[SCAN] V₂AlC MAX phase in P6₃/mmc: aggregate shear modulus = 137 GPa, aggregate Young's modulus = 331 GPa, ν (polycrystalline) = 0.207, elastic modulus C11 = 358 GPa, elastic modulus C12 = 94.6 GPa, elastic modulus C13 = 114 GPa; vs measured: shear modulus 116 GPa, Young's modulus 277 GPa (polycrystal, sound velocity), Poisson's ratio 0.2 (211 MAX phase)
[OFR2] cubic Na₂S: aggregate shear modulus = 19.7 GPa, aggregate Young's modulus = 49.6 GPa, ν (polycrystalline) = 0.256, elastic modulus C11 = 61.4 GPa, elastic modulus C12 = 20.0 GPa, elastic modulus C13 = 20.0 GPa; vs measured: C11 81.4 GPa (antifluorite), C12 33.4 GPa (antifluorite)
[rVV10] β-alumina (NaAl₁₁O₁₇): aggregate shear modulus = 65.8 GPa, aggregate Young's modulus = 172 GPa, ν (polycrystalline) = 0.309, elastic modulus C11 = 311 GPa, elastic modulus C12 = 125 GPa, elastic modulus C13 = 62.7 GPa; vs measured: Young's modulus 210 GPa (β-Al2O3), Poisson's ratio 0.25 (beta alumina, ceramic, nominal composition), C11 351 GPa (beta alumina, single crystal, optical interferometry), C12 143 GPa (beta alumina, single crystal, inelastic neutron scattering)
[revPBE] rock-salt VN in Fm3̄m: aggregate shear modulus = 146 GPa, aggregate Young's modulus = 372 GPa, ν (polycrystalline) = 0.272, elastic modulus C11 = 525 GPa, elastic modulus C12 = 145 GPa, elastic modulus C13 = 145 GPa; vs measured: shear modulus 159 GPa (isotropic average), Young's modulus 357 GPa (NaCl type); VN (Fm-3m): Poisson's ratio 0.256 (film, VRH average of measured elastic constants), C12 135 GPa (film, line-focus acoustic microscopy); VN (cubic, Fm-3m): C11 537 GPa (epitaxial single-crystal film on MgO(001), 2.6 um thick, SAW velocity directional variation)
[SCAN] inyoite (CaB₃O₃(OH)₅·4H₂O) (remark: it relaxed far from the starting structure): aggregate shear modulus = 14.9 GPa, aggregate Young's modulus = 38.8 GPa, ν (polycrystalline) = 0.306, elastic modulus C11 = 59.6 GPa, elastic modulus C12 = 24.8 GPa, elastic modulus C13 = 17.4 GPa
[PBE+D3] cubic BaZrO₃ in Pm3̄m: aggregate shear modulus = 95.7 GPa, aggregate Young's modulus = 238 GPa, ν (polycrystalline) = 0.245, elastic modulus C11 = 308 GPa, elastic modulus C12 = 79.6 GPa, elastic modulus C13 = 79.6 GPa; vs measured: shear modulus 103 GPa, Young's modulus 243 GPa, Poisson's ratio 0.31
[r²SCAN] rock-salt YS: aggregate shear modulus = 48.3 GPa, aggregate Young's modulus = 125 GPa, ν (polycrystalline) = 0.293, elastic modulus C11 = 243 GPa, elastic modulus C12 = 29.0 GPa, elastic modulus C13 = 29.0 GPa; vs measured: shear modulus 48.88 GPa (single crystal, isotropic average of ultrasonic single-crystal elastic constants), Young's modulus 125.5 GPa (single crystal, isotropic average of ultrasonic single-crystal elastic constants), Poisson's ratio 0.284 (single crystal, isotropic average of ultrasonic single-crystal elastic constants), C11 250 GPa, C12 20 GPa
[revPBE] clinopyroxene LiCrGe₂O₆ in P2₁/c: aggregate shear modulus = 54.3 GPa, aggregate Young's modulus = 135 GPa, ν (polycrystalline) = 0.247, elastic modulus C11 = 171 GPa, elastic modulus C12 = 69.8 GPa, elastic modulus C13 = 53.8 GPa
[SCAN] AlB2-type ZrB2 in P6/mmm: aggregate shear modulus = 238 GPa, aggregate Young's modulus = 539 GPa, ν (polycrystalline) = 0.131, elastic modulus C11 = 581 GPa, elastic modulus C12 = 57.1 GPa, elastic modulus C13 = 121 GPa; vs measured: shear modulus 221 GPa, Young's modulus 503 GPa (hexagonal), Poisson's ratio 0.11 (polycrystal), C11 568 GPa (hexagonal), C12 56.9 GPa (single crystal, 300 K), C13 121 GPa (hexagonal)
[BLYP] hedenbergite (CaFeSi₂O₆): aggregate shear modulus = 50.1 GPa, aggregate Young's modulus = 128 GPa, ν (polycrystalline) = 0.276, elastic modulus C11 = 190 GPa, elastic modulus C12 = 72.0 GPa, elastic modulus C13 = 50.9 GPa; vs measured: shear modulus 61 GPa (hedenbergite, single crystal, 298 K, isotropic average)
[r²SCAN+rVV10] C-type Sc₂O₃: aggregate shear modulus = 87.1 GPa, aggregate Young's modulus = 226 GPa, ν (polycrystalline) = 0.297, elastic modulus C11 = 290 GPa, elastic modulus C12 = 133 GPa, elastic modulus C13 = 133 GPa; vs measured: shear modulus 90.5 GPa (on a polycrystal), Young's modulus 227.6 GPa (sonic resonance), Poisson's ratio 0.288 (polycrystal, 99.8% dense, ultrasonic pulse-echo)
[r²SCAN] AlSb in F-43m: aggregate shear modulus = 32.6 GPa, aggregate Young's modulus = 81.8 GPa, ν (polycrystalline) = 0.255, elastic modulus C11 = 86.2 GPa, elastic modulus C12 = 40.5 GPa, elastic modulus C13 = 40.5 GPa; vs measured: shear modulus 32.5 GPa (isotropic average), Young's modulus 79.4 GPa (zincblende, isotropic polycrystal average), Poisson's ratio 0.33 (zincblende), C11 89.39 GPa (sphalerite, 300 K, ultrasonic wave propagation), C12 44.3 GPa (300 K)
[r²SCAN] ZnSO4·7H2O in P212121: aggregate shear modulus = 11.3 GPa, aggregate Young's modulus = 29.8 GPa, ν (polycrystalline) = 0.319, elastic modulus C11 = 39.5 GPa, elastic modulus C12 = 22.6 GPa, elastic modulus C13 = 21.9 GPa
[r²SCAN] chalcopyrite CdSnAs₂: aggregate shear modulus = 25.7 GPa, aggregate Young's modulus = 66.7 GPa, ν (polycrystalline) = 0.299, elastic modulus C11 = 77.6 GPa, elastic modulus C12 = 43.9 GPa, elastic modulus C13 = 44.5 GPa; vs measured: Young's modulus 75 GPa
[vdW-DF3-opt2] normal spinel MgAl₂O₄: aggregate shear modulus = 100 GPa, aggregate Young's modulus = 255 GPa, ν (polycrystalline) = 0.274, elastic modulus C11 = 266 GPa, elastic modulus C12 = 150 GPa, elastic modulus C13 = 150 GPa; vs measured: shear modulus 108 GPa (spinel, single crystal, 298 K, Hill average from single-crystal elastic constants), Young's modulus 271 GPa (cubic, polycrystal, 293 K), Poisson's ratio 0.26 (spinel, ceramic, Raytran spinel), C11 279 GPa (cubic, single crystal), C12 154 GPa (spinel, 298 K)
[r²SCAN] Y₃Ga₅O₁₂ in Ia3̄d: aggregate shear modulus = 90.0 GPa, aggregate Young's modulus = 231 GPa, ν (polycrystalline) = 0.281, elastic modulus C11 = 288 GPa, elastic modulus C12 = 119 GPa, elastic modulus C13 = 119 GPa; vs measured: shear modulus 92 GPa (garnet, single crystal, average from measured elastic constants, Brillouin scattering), Young's modulus 235 GPa (garnet, single crystal, average from measured elastic constants, Brillouin scattering), Poisson's ratio 0.28 (garnet, single crystal, average from measured elastic constants, Brillouin scattering), C11 290.3 GPa (garnet, single crystal, 300 K), C12 117 GPa (garnet)
[rev-vdW-DF2] monoclinic NaNiO₂: aggregate shear modulus = 68.7 GPa, aggregate Young's modulus = 173 GPa, ν (polycrystalline) = 0.257, elastic modulus C11 = 170 GPa, elastic modulus C12 = 92.7 GPa, elastic modulus C13 = 60.8 GPa
[r²SCAN] Ti3SiC2 in P63/mmc: aggregate shear modulus = 148 GPa, aggregate Young's modulus = 354 GPa, ν (polycrystalline) = 0.195, elastic modulus C11 = 383 GPa, elastic modulus C12 = 91.4 GPa, elastic modulus C13 = 105 GPa; vs measured: shear modulus 139 GPa, Young's modulus 339 GPa, Poisson's ratio 0.2
[vdW-DF2] AlB2-type CrB₂ in P6/mmm: aggregate shear modulus = 162 GPa, aggregate Young's modulus = 391 GPa, ν (polycrystalline) = 0.208, elastic modulus C11 = 552 GPa, elastic modulus C12 = 117 GPa, elastic modulus C13 = 84.4 GPa; vs measured: shear modulus 175 GPa (single crystal, 300 K, rectangular parallelepiped resonance), Young's modulus 540 GPa, Poisson's ratio 0.207 (300 K, Hill average of measured elastic constants), C11 583.7 GPa (single crystal, 300 K, rectangular parallelepiped resonance), C12 117.3 GPa (single crystal, 300 K, rectangular parallelepiped resonance), C13 119.7 GPa (single crystal, 300 K, rectangular parallelepiped resonance)
[PBE0] hexagonal Fe₂P: aggregate shear modulus = 69.6 GPa, aggregate Young's modulus = 173 GPa, ν (polycrystalline) = 0.246
[B3LYP] zinc-blende GaP: aggregate shear modulus = 56.5 GPa, aggregate Young's modulus = 136 GPa, ν (polycrystalline) = 0.207, elastic modulus C11 = 132 GPa, elastic modulus C12 = 50.4 GPa, elastic modulus C13 = 50.4 GPa; vs measured: shear modulus 58 GPa (zincblende, isotropic polycrystal average), Young's modulus 140 GPa, Poisson's ratio 0.244 (isotropic average of measured elastic constants), C11 140.5 GPa (298 K), C12 62.53 GPa (single crystal, 300 K)
[GGA-PBE] TmZn in Pm3̄m: aggregate shear modulus = 35.5 GPa, aggregate Young's modulus = 90.2 GPa, ν (polycrystalline) = 0.272, elastic modulus C11 = 96.3 GPa, elastic modulus C12 = 50.7 GPa, elastic modulus C13 = 50.7 GPa; vs measured: shear modulus 38.1 GPa (single crystal, 300 K, Hill average of measured single-crystal elastic constants), Young's modulus 97 GPa (single crystal, 300 K, Hill average of measured single-crystal elastic constants), Poisson's ratio 0.27 (single crystal, 300 K, Hill average of measured single-crystal elastic constants), C11 103 GPa (300 K), C12 55.23 GPa (300 K)
[HSE06+D3] beta-HfB₂O₅: aggregate shear modulus = 154 GPa, aggregate Young's modulus = 382 GPa, ν (polycrystalline) = 0.244, elastic modulus C11 = 433 GPa, elastic modulus C12 = 152 GPa, elastic modulus C13 = 115 GPa
[revPBE+D3] bixbyite In₂O₃: aggregate shear modulus = 56.6 GPa, aggregate Young's modulus = 150 GPa, ν (polycrystalline) = 0.330, elastic modulus C11 = 223 GPa, elastic modulus C12 = 110 GPa, elastic modulus C13 = 110 GPa; vs measured: In2O3 (phase not stated): Young's modulus 160.03 GPa (film, 298 K, crystallised by plasma bombardment at -800 V bias, on glass, 30 nm indentation depth, nanoindentation)
[r²SCAN] CoCO₃ in R3̄c: aggregate shear modulus = 60.6 GPa, aggregate Young's modulus = 158 GPa, ν (polycrystalline) = 0.306, elastic modulus C11 = 265 GPa, elastic modulus C12 = 119 GPa, elastic modulus C13 = 85.2 GPa
[GGA-PBE] filled skutterudite CeRu₄Sb₁₂: aggregate shear modulus = 55.8 GPa, aggregate Young's modulus = 140 GPa, ν (polycrystalline) = 0.254, elastic modulus C11 = 196 GPa, elastic modulus C12 = 44.6 GPa, elastic modulus C13 = 44.6 GPa; vs measured: C11 152 GPa (filled skutterudite, single crystal, 77 K, ultrasonic phase comparison)
[r²SCAN] Ta₄AlC₃ MAX phase: aggregate shear modulus = 158 GPa, aggregate Young's modulus = 392 GPa, ν (polycrystalline) = 0.240, elastic modulus C11 = 486 GPa, elastic modulus C12 = 136 GPa, elastic modulus C13 = 143 GPa; vs measured: shear modulus 132 GPa, Young's modulus 324 GPa (β, 413 MAX phase), Poisson's ratio 0.23 (β)
[MS2] ZB InAs: aggregate shear modulus = 27.4 GPa, aggregate Young's modulus = 70.6 GPa, ν (polycrystalline) = 0.290, elastic modulus C11 = 79.4 GPa, elastic modulus C12 = 44.2 GPa, elastic modulus C13 = 44.2 GPa; vs measured: shear modulus 30.5 GPa (isotropic average), Young's modulus 74 GPa, Poisson's ratio 0.28 (polycrystal), C11 84.4 GPa (cubic), C12 45.3 GPa (cubic, 298 K)
[PBE+D3] fcc Pd: aggregate shear modulus = 50.9 GPa, aggregate Young's modulus = 140 GPa, ν (polycrystalline) = 0.379, elastic modulus C11 = 233 GPa, elastic modulus C12 = 174 GPa, elastic modulus C13 = 174 GPa; vs measured: shear modulus 48.3 GPa, Young's modulus 123 GPa (polycrystal, 293 K), Poisson's ratio 0.39 (fcc, 298 K, annealed), C11 227.1 GPa (fcc, 298 K), C12 177.1 GPa (single crystal, 293 K, ultrasonic)
[r²SCAN0] zinc-blende AlP in F-43m: aggregate shear modulus = 53.8 GPa, aggregate Young's modulus = 136 GPa, ν (polycrystalline) = 0.261, elastic modulus C11 = 144 GPa, elastic modulus C12 = 70.3 GPa, elastic modulus C13 = 70.3 GPa
[r²SCAN] beta-Ga₂O₃ in C2/m: aggregate shear modulus = 79.6 GPa, aggregate Young's modulus = 208 GPa, ν (polycrystalline) = 0.309, elastic modulus C11 = 245 GPa, elastic modulus C12 = 126 GPa, elastic modulus C13 = 138 GPa; vs measured: shear modulus 79.9 GPa (single crystal, resonant ultrasound spectroscopy), Young's modulus 228 GPa (β, Voigt average from measured single-crystal stiffnesses), Poisson's ratio 0.295 (β, single crystal)
[r²SCAN+D3] β-Mg₂Si: aggregate shear modulus = 53.1 GPa, aggregate Young's modulus = 123 GPa, ν (polycrystalline) = 0.160, elastic modulus C11 = 132 GPa, elastic modulus C12 = 24.7 GPa, elastic modulus C13 = 24.7 GPa; vs measured: shear modulus 47.6 GPa (Voigt average from measured stiffnesses), Young's modulus 120 GPa (antifluorite), Poisson's ratio 0.18, C11 121 GPa, C12 22 GPa